Simulation summary

orthorhombic Cd1 S1 Sn1 Te1 (space group Pmn21) / rev-vdW-DF2 / theoretical band gap: 0.0 eV
orthorhombic hafnium titanium oxide Hf3TiO8 (space group Amm2) / DFT (PBEsol) / ρ: 9.336 g/cm³ / avg. NN distance r_NN: 1.998 Å / a: 3.512 Å / b-axis lattice constant: 7.019 Å / unit cell dimension c: 10.27 Å / average nearest-neighbor distance at the 4-coordinate Ti site: 1.958 Å
orthorhombic lanthanum yttrium aluminum oxide LaYAl2O6 (space group Imm2) / DFT (PBEsol) / theoretical direct band gap: 4.133 eV
PdTe2 (space group P-3m1), at 2 GPa / LAK / mean density of states in a window of roughly ±0.2 eV centred on E_F: 0.481 states/eV per atom / ⟨v_F⟩: 6.590 10⁵ m/s
Mg2GeO2S2 (space group Cm) / DFT (PBEsol) / minimum first-shell distance around Mg: 2.093 Å / maximum first-shell Mg–neighbour separation r_max: 2.573 Å
bcc tantalum metal, at 12 GPa / r2SCAN meta-GGA / mean density of states in a window of roughly ±0.2 eV centred on E_F: 1.196 states/eV per atom / ⟨v_F⟩: 6.544 10⁵ m/s
tetragonal Ge1 Si1 Sn2 (space group P-4m2), +0.5% biaxial strain in the (001) plane / GFN1-xTB (tight binding) / lowest zone-center optical phonon frequency (negative if imaginary): 20.19 cm-1
hafnium zirconium titanium selenide HfZrTi2Se8, 2D sheet / DFT-LDA / theoretical band gap: 0.0 eV
TaNbSiGe (space group Pmm2) / DFT (PBEsol) / maximum first-shell Si–neighbour separation r_max: 3.206 Å
orthorhombic Ta2NbAl9 intermetallic (space group Fmmm) / MACE-MPA-0 (machine-learned potential) / heat of formation: -0.4 eV per atom
cubic Ag2AuSn intermetallic (space group Fm-3m) / MACE-MPA-0 (machine-learned potential) / heat of formation: 0.0 eV per atom
BaCaHf2O6 (space group Pmm2) / HSE06@PBE / theoretical direct band gap: 5.618 eV
tetragonal indium gallium aluminum nitride InGa3Al2N6 (space group P-4m2) / MACE-MPA-0 (machine-learned potential) (remark: without LO-TO splitting) / highest optical phonon frequency at Γ: 759 cm-1
tetragonal cesium lithium aluminum iodide Cs2LiAlI6 (space group P4/mmm) / MACE-MPA-0 (machine-learned potential) / lowest zone-center optical phonon frequency (negative if imaginary): -169.4 cm-1
In2PAs (space group F-43m) / HSE06 hybrid DFT / theoretical band gap: 0.9 eV
R8 silicon (space group R-3) / DFT (PBE) / ρ: 2.551 g/cm³ / avg. NN distance r_NN: 2.370 Å / a: 9.454 Å / unit cell dimension c: 5.669 Å / minimum pair distance r_min around Si sites: 2.365 Å; vs experiment: Si (Fd-3m): density 2.33 g/cm³ (bulk)
Hf2CN (space group R-3m), +0.5% biaxial strain in the (0001) plane / LAK / mean density of states in a window of roughly ±0.2 eV centred on E_F: 0.203 states/eV per atom / ⟨v_F⟩: 9.726 10⁵ m/s
alpha-scandium, at 3 GPa / DFT (PBE) / mean atomic volume: 23 Å³/atom; vs experiment: Sc (P63/mmc) at ambient pressure: volume 24.81 Å³/atom (diffraction)
KAgSeO6 (space group P312), at 12 GPa / PBEsol+D3(BJ) / m_e*: 2.22 m_0
MgGeO2 (space group Cmc21) / DFT (PBE) / theoretical direct band gap: 2.385 eV
orthorhombic Fe6CoNi intermetallic (space group Amm2) / PW91 / magnetization M: 2.2 μB/atom
tetragonal C1 N2 Sr6 Te1 (space group P4/mmm), at 6 GPa / DFT (PBEsol) (remark: doubtful: the gap is so narrow that the bands may be crossed or inverted) / theoretical direct band gap: 0.083 eV
rhombohedral mercury lead oxide HgPbO3 (space group R32), -1% biaxial strain in the (0001) plane / LAK (remark: doubtful) / mean density of states in a window of roughly ±0.2 eV centred on E_F: 0.083 states/eV per atom
trigonal In1 N1 P1 Sc1 (space group P3m1), +2.25% biaxial strain in the (0001) plane, other dimensions held / DFT (PBE) / strain energy: 12.37 meV per atom / half-trace of the in-plane stress tensor (compression negative): 4.362 GPa
tetragonal Ag3 I2 Na3 O2 (space group P-4m2), -2% biaxial strain in the (001) plane / DFT (PBEsol) (remark: doubtful) / hole effective mass (harmonic mean over directions): 1.268 m_0
Mo2SeTe3 (space group P3m1), +0.75% biaxial strain in the (0001) plane / PBE+D3(BJ) / m_e*: 0.48 m_0
hexagonal cobalt nickel germanide Co4NiGe (space group P-6m2), at 7.5 GPa / DFT (PBEsol) / mean atomic volume: 11 Å³/atom
trigonal Al2 N1 P1 (space group P3m1), -2% biaxial strain in the (0001) plane / PET-MAD-S 1.6 (machine-learned potential) / mean atomic volume: 14 Å³/atom
tetragonal gallium scandium indium nitride GaSc2InN4 (space group I4/mmm) / DFT (PBEsol) / theoretical band gap: 0.2 eV
orthorhombic sodium lutetium titanium oxide NaLuTi2O6 (space group Amm2) / DFT (PBE) / lowest zone-center optical phonon frequency (negative if imaginary): -80.32 cm-1
monoclinic hafnium titanium molybdenum nitride Hf2Ti3Mo3N8 (space group Pm), +0.5% uniaxial strain along [001] / PET-MAD-S 1.6 (machine-learned potential) / mean atomic volume: 10 Å³/atom
Sn4S5Se3 (space group Cm), Cm order with 46% unlike pairs / PBE+D3(BJ) / ρ: 5.084 g/cm³ / avg. NN distance r_NN: 2.619 Å / a: 24.45 Å / b-axis lattice constant: 3.734 Å / unit cell dimension c: 6.456 Å / angle β between the conventional lattice vectors a and c: 104.9 deg